Compound, Symmetry, Case, experiment, Functional, Remark, Result
Sr2HfMnO6, #123, uniaxial strain ε = +4.5% along [100], -, DFT (PBEsol), not the ground state, lattice constant c 7.735 Å; density 6.569 g/cm³; mean distance to the nearest neighbour 2.092 Å; shortest distance from O to its first shell of neighbours 1.821 Å; longest distance from O to its first shell of neighbours 2.084 Å; mean transverse strain -0.776 %
FeCo2Ni, #123, uniaxial strain ε = -2% along [100], -, DFT-LDA, -, lattice constant c 3.462 Å; density 9.533 g/cm³; mean distance to the nearest neighbour 2.416 Å; shortest distance from Fe to its first shell of neighbours 2.416 Å; longest distance from Fe to its first shell of neighbours 2.451 Å; mean transverse strain 0.831 %
α-LiBi, -, uniaxial strain ε = +1.6% along [100], "unstrained LiBi (tetragonal, P4/mmm): density 7.43 g/cm³ (X-ray); unstrained LiBi (α, P4/mmm): a = 3.37, c = 4.26 Å", DFT (PBEsol), "doubtful: the k-mesh, or the interpolation on it, may be too coarse", lattice constant c 4.160 Å; density 7.783 g/cm³; mean distance to the nearest neighbour 3.141 Å; shortest distance from Li to its first shell of neighbours 3.141 Å
RhCoAl2, P4/mmm, +1.5% uniaxial strain along [100], -, DFT (PBE), -, lattice constant c 2.930 Å; density 7.028 g/cm³; mean distance to the nearest neighbour 2.535 Å; shortest distance from Al to its first shell of neighbours 2.535 Å; longest distance from Al to its first shell of neighbours 2.563 Å; mean transverse strain -0.358 %
ordered Ge1.5Si1.5N4, #174, uniaxial strain ε = +3% along [1-100], -, DFT (PBEsol), -, lattice constant c 2.996 Å; density 4.219 g/cm³; mean distance to the nearest neighbour 1.778 Å; shortest distance from Ge to its first shell of neighbours 1.833 Å; longest distance from Ge to its first shell of neighbours 1.884 Å; mean transverse strain -0.856 %
ordered CdS0.5Se0.5, #115, uniaxial strain ε = +1% along [100], -, DFT (PBE), -, lattice constant c 6.023 Å; density 4.982 g/cm³; mean distance to the nearest neighbour 2.608 Å; shortest distance from Cd to its first shell of neighbours 2.586 Å; longest distance from Cd to its first shell of neighbours 2.674 Å; mean transverse strain -0.346 %
MnAu2, #139, -3% isotropic strain within the (001) plane, "unstrained MnAu2 (MoSi2 type, I4/mmm): a = 3.37, c = 8.78 Å", DFT (PBEsol), doubtful, lattice constant c 9.086 Å; longest distance from Mn to its first shell of neighbours 3.108 Å
HfTiS4, I-4m2, +1% biaxial strain in the (100) plane, -, DFT (r2SCAN), -, lattice constant c 10.86 Å; density 4.423 g/cm³; mean distance to the nearest neighbour 2.437 Å; shortest distance from S to its first shell of neighbours 2.389 Å; longest distance from S to its first shell of neighbours 2.521 Å; strain normal to the (100) plane -0.438 %
Ba2TiSnO6, #123, uniaxial strain ε = +0.75% along [100], -, DFT (PBEsol), -, lattice constant c 8.083 Å; density 6.634 g/cm³; mean distance to the nearest neighbour 2.166 Å; shortest distance from Ti to its first shell of neighbours 1.943 Å; longest distance from Ti to its first shell of neighbours 2.049 Å; mean transverse strain -0.183 %
ordered Ga0.75Al0.25N, #156, +0.5% isotropic strain within the (10-10) plane, -, DFT (PBEsol), -, lattice constant c 10.33 Å; density 5.403 g/cm³; mean distance to the nearest neighbour 1.928 Å; shortest distance from Al to its first shell of neighbours 1.902 Å; longest distance from Al to its first shell of neighbours 1.920 Å; strain normal to the (10-10) plane -0.317 %
TiCr3O6, #146, uniaxial strain ε = -2% along [1-100], -, DFT (PBEsol), -, lattice constant c 13.93 Å; density 5.263 g/cm³; mean distance to the nearest neighbour 1.940 Å; shortest distance from Cr to its first shell of neighbours 1.934 Å; longest distance from Cr to its first shell of neighbours 2.019 Å; mean transverse strain 0.695 %
Ga2CS, P3m1, +3% biaxial strain in the (0001) plane, -, DFT (PBE), -, lattice constant c 6.157 Å; density 4.308 g/cm³; strain normal to the (0001) plane -1.292 %
TaMoN2, #164, +1.6% isotropic strain within the (10-10) plane, -, DFT (PBEsol), -, lattice constant c 5.823 Å; density 12.19 g/cm³; mean distance to the nearest neighbour 2.195 Å; shortest distance from Ta to its first shell of neighbours 2.211 Å; longest distance from Ta to its first shell of neighbours 2.218 Å; strain normal to the (10-10) plane -1.129 %
RbGaH4, #119, -, -, DFT (PBEsol), doubtful, lattice constant c 4.403 Å; mean distance to the nearest neighbour 1.835 Å
ordered InP0.25As0.75, #160, uniaxial strain ε = +2.4% along [11-20], -, DFT (r2SCAN), -, lattice constant c 41.79 Å; density 5.285 g/cm³; mean distance to the nearest neighbour 2.612 Å; shortest distance from P to its first shell of neighbours 2.564 Å; longest distance from P to its first shell of neighbours 2.620 Å; mean transverse strain -0.660 %
titanium mononitride, #194, uniaxial strain ε = +2% along [11-20], "unstrained TiN (face-centred cubic, Fm-3m): density 5.43 g/cm³", DFT (PBEsol), -, lattice constant c 10.47 Å; density 5.286 g/cm³; mean distance to the nearest neighbour 2.117 Å; shortest distance from N to its first shell of neighbours 2.105 Å; longest distance from N to its first shell of neighbours 2.168 Å; mean transverse strain -0.365 %
strontium nickel molybdate, #87, uniaxial strain ε = +1% along [100], "unstrained Sr2NiMoO6 (I4/m): a = 5.547, c = 7.897 Å (295 K, neutron powder diffraction)", DFT (r2SCAN), -, lattice constant c 7.895 Å; density 5.794 g/cm³; mean distance to the nearest neighbour 2.070 Å; shortest distance from Sr to its first shell of neighbours 2.621 Å; longest distance from Sr to its first shell of neighbours 2.964 Å
ScVAlC, #187, uniaxial strain ε = -2% along [11-20], -, DFT (PBEsol), -, lattice constant c 14.01 Å; density 4.075 g/cm³; mean distance to the nearest neighbour 2.269 Å; shortest distance from V to its first shell of neighbours 2.010 Å; longest distance from V to its first shell of neighbours 2.036 Å; mean transverse strain 0.440 %
rutile (titania), -, -1.5% isotropic strain within the (100) plane, "unstrained TiO2 (rutile, P42/mnm): a = 4.593, c = 2.961 Å, density 4.3 g/cm³ (specific gravity)", DFT (PBE), -, lattice constant c 2.919 Å; density 4.201 g/cm³; mean distance to the nearest neighbour 1.945 Å; shortest distance from O to its first shell of neighbours 1.945 Å; longest distance from O to its first shell of neighbours 2.005 Å; strain normal to the (100) plane 1.835 %
MgZn5O6, #157, +2% isotropic strain within the (10-10) plane, -, DFT (PBE), -, lattice constant c 5.382 Å; density 4.928 g/cm³; mean distance to the nearest neighbour 2.007 Å; shortest distance from O to its first shell of neighbours 1.997 Å; longest distance from O to its first shell of neighbours 2.031 Å; strain normal to the (10-10) plane -1.967 %
wurtzite MgTe, P63mc, -1.5% biaxial strain in the (10-10) plane, "unstrained MgTe (wurtzite, P63mc): a = 4.54, c = 7.39 Å (298 K), density 3.85 g/cm³", DFT (PBE), -, lattice constant c 7.386 Å; density 3.716 g/cm³; mean distance to the nearest neighbour 2.802 Å; shortest distance from Te to its first shell of neighbours 2.802 Å; longest distance from Te to its first shell of neighbours 2.813 Å; strain normal to the (10-10) plane 1.513 %
ordered Mg0.2Zn0.8O, #160, +2% isotropic strain within the (10-10) plane, -, DFT (PBEsol), -, lattice constant c 40.19 Å; density 5.039 g/cm³; mean distance to the nearest neighbour 1.983 Å; shortest distance from Zn to its first shell of neighbours 1.985 Å; longest distance from Zn to its first shell of neighbours 1.995 Å; strain normal to the (10-10) plane -2.201 %
TiNbCuRuAl4, P-4m2, -1.5% uniaxial strain along [100], -, DFT (PBE), -, lattice constant c 16.23 Å; density 5.651 g/cm³; mean distance to the nearest neighbour 2.719 Å; shortest distance from Nb to its first shell of neighbours 2.737 Å; longest distance from Nb to its first shell of neighbours 2.882 Å; mean transverse strain 0.603 %
MnFe3, #123, +3% isotropic strain within the (100) plane, -, DFT (PBEsol), -, lattice constant c 5.791 Å; density 8.357 g/cm³; mean distance to the nearest neighbour 2.429 Å; shortest distance from Mn to its first shell of neighbours 2.424 Å; longest distance from Mn to its first shell of neighbours 2.424 Å; strain normal to the (100) plane -3.160 %
ZrSiC2, R3m, -, -, DFT (PBEsol), doubtful, lattice constant c 16.88 Å
Tl5Bi3, #140, uniaxial strain ε = -0.75% along [100], -, DFT-LDA, -, lattice constant c 13.93 Å; density 11.75 g/cm³; mean distance to the nearest neighbour 3.232 Å; shortest distance from Tl to its first shell of neighbours 3.160 Å; longest distance from Tl to its first shell of neighbours 3.873 Å; mean transverse strain 0.352 %
KCo2In9, P6/mmm, +1.5% biaxial strain in the (10-10) plane, "unstrained KCo2In9 (P6/mmm): a = 8.791, c = 4.236 Å (293 K, diffraction)", DFT (r2SCAN), -, lattice constant c 4.298 Å; density 6.888 g/cm³; mean distance to the nearest neighbour 2.797 Å; shortest distance from K to its first shell of neighbours 3.804 Å; longest distance from K to its first shell of neighbours 4.446 Å; strain normal to the (10-10) plane -1.010 %
ZrTi6N7, #166, uniaxial strain ε = +0.75% along [1-100], -, DFT (PBE), -, lattice constant c 52.05 Å; density 5.663 g/cm³; mean distance to the nearest neighbour 2.140 Å; shortest distance from Zr to its first shell of neighbours 2.254 Å; longest distance from Zr to its first shell of neighbours 2.259 Å; mean transverse strain -0.188 %
W3SnSe6Te2, #187, -, -, rev-vdW-DF2, doubtful, lattice constant c 26.95 Å
Cu3GeO4, Cm, at 12 GPa, -, rev-vdW-DF2, doubtful, lattice constant c 8.951 Å; shortest distance from Ge to its first shell of neighbours 1.940 Å
Zr2Nb3C2N3, #160, -2% isotropic strain within the (11-20) plane, -, DFT (r2SCAN), -, lattice constant c 38.21 Å; density 7.799 g/cm³; mean distance to the nearest neighbour 2.196 Å; shortest distance from Nb to its first shell of neighbours 2.163 Å; longest distance from Nb to its first shell of neighbours 2.300 Å; strain normal to the (11-20) plane 1.360 %
Y2InGaO6, P-6m2, +0.5% biaxial strain in the (10-10) plane, -, DFT (PBEsol), -, lattice constant c 11.87 Å; density 5.748 g/cm³; mean distance to the nearest neighbour 2.061 Å; shortest distance from In to its first shell of neighbours 2.072 Å; longest distance from In to its first shell of neighbours 2.133 Å; strain normal to the (10-10) plane -0.519 %